DFT results

orthorhombic germanium monosulfide | r2SCAN+rVV10 | V/N 21.1 Å3/atom; vs observed: volume = 20.48 Å³/atom (diffraction)
Ag₂GaAlSe₄ in No. 82 | G₀W₀@r2SCAN (with r2SCAN's spin-orbit coupling added) | theoretical minimum direct band gap (G0W0+SOC) 2.01 eV | smallest vertical gap minus band gap by single-shot GW including spin-orbit effects 0.00 eV
Cu16ZnFe7Sn8Se32 in I-42m | r2SCAN | magnetic moment per atom 0.00 μB per atom
manganese selenite in No. 62 | r2SCAN | G 43 GPa | elastic modulus 110 GPa
AgSbSeO₂F₆ in No. 14 | G₀W₀@r2SCAN | theoretical Eg,dir − Eg (G0W0, no excitonic effects) 0.00 eV
La5Sn2O12 in C2/m | r2SCAN (remark: the crystal is unstable) | ΔE for O₂ release -3.98 eV per molecule
AgIn₃Sb₂Te₂ in No. 115 | r2SCAN+rVV10 | V/N 34.2 Å3/atom
NaAg5 in P6/mmm, (20-21) surface | r2SCAN | surface energy 0.77 J m⁻²
SrNiAl4 in Pmma | r2SCAN | ρ_calc 3.70 g/cm^3 | ΔE vs. competing phases 15 meV per atom | cohesive energy per atom 3.89 eV per atom | DOS at EF 0.27 per eV per atom
Na₂Se₂O₇ in No. 2 | r2SCAN+rVV10 | K0 35 GPa
Zn₁₆W₇MoO₃₂ in No. 5 | r2SCAN+U | heat of formation -1.69 eV per atom
dicalcium germanide (210) in No. 62 | r2SCAN+rVV10 | surface energy 0.91 J m⁻²
monoclinic barium bismuthate in No. 12 | r2SCAN | V/N 16.6 Å3/atom; vs observed: volume = 16.42 Å³/atom (diffraction)
Zn₂Ta₂O₇ (021) in No. 12, atoms: as cut | r2SCAN | ionization energy (IE) calculated with a semilocal XC functional 8.87 eV | semilocal EA 4.94 eV
Co₃CdN (100) in No. 221 | r2SCAN | surface energy 1.54 J m⁻²
Bi₂Al₄O₉ in No. 55 | HSE06 | theoretical smallest valence-to-conduction band separation at the same k-point 4.19 eV | ρ_calc 6.21 g/cm^3 | ΔE vs. competing phases -27 meV per atom; vs observed: density = 6.12 g/cm³
Ni27ZnSi26 in Pm-3m, (100) surface, no spin | r2SCAN | surface energy 0.82 J m⁻²
HfTe in No. 187 | r2SCAN (remark: with most of the surface rearranged) | average surface energy of the equilibrium crystal shape 0.80 J m⁻² | surface area fraction of the dominant form on the equilibrium crystal shape 85 % | ECS flatness 1 | elongation of the equilibrium morphology 1.77 | sphericity of the Wulff shape 0.89 | E_f of a 5 nm nanoparticle -0.610 eV per atom
rock salt lead polonide | optB86b-vdW | heat of formation -0.25 eV per atom
B2 ScCu in Pm-3m | r2SCAN+rVV10 | V/N 16.8 Å3/atom; vs observed: volume = 17.26 Å³/atom (diffraction)
Ca2BiScO6 in P21/c | HSE06 | theoretical smallest valence-to-conduction band separation at the same k-point 3.93 eV
V₂IrB₂ in No. 58 | PBEsol | magnetic moment per atom 0.00 μB per atom
double perovskite strontium nickel molybdate (001) in No. 87, on: cation | r2SCAN (remark: with the H2O split) | adsorption energy of H₂O at a cation site -2.06 eV | ΔΔE_ads(H₂O − NH₃) at a metal/metalloid ion site -0.91 eV
GeTeS in P21/c | r2SCAN+rVV10 | magnetic moment per atom 0.00 μB per atom
VCuAl₂ in No. 123 | r2SCAN | heat of formation -0.25 eV per atom
Ba4Cu in Cmce, (111) surface | r2SCAN+rVV10 (remark: perhaps lowered by a distortion) | surface energy 0.40 J m⁻²
Fe₃AuN (111) in No. 221 | r2SCAN | surface energy 1.83 J m⁻²
Sc₃TlB in No. 221 | PBEsol | V/N 19.9 Å3/atom; vs observed: volume = 18.47 Å³/atom (diffraction)
Lu3HgN in Pm-3m | r2SCAN | ρ_calc 12.31 g/cm^3 | ΔE vs. competing phases 16 meV per atom | cohesive energy per atom 4.75 eV per atom | DOS at EF 0.09 per eV per atom
Ca5MgO6 in C2/m | r2SCAN | ρ_calc 3.40 g/cm^3 | ΔE vs. competing phases 57 meV per atom | cohesive energy per atom 5.55 eV per atom
YbAlB₄ in No. 55 | r2SCAN | heat of formation -0.51 eV per atom
ScGa(BO3)2 in R-3 | r2SCAN+rVV10 | V/N 9.2 Å3/atom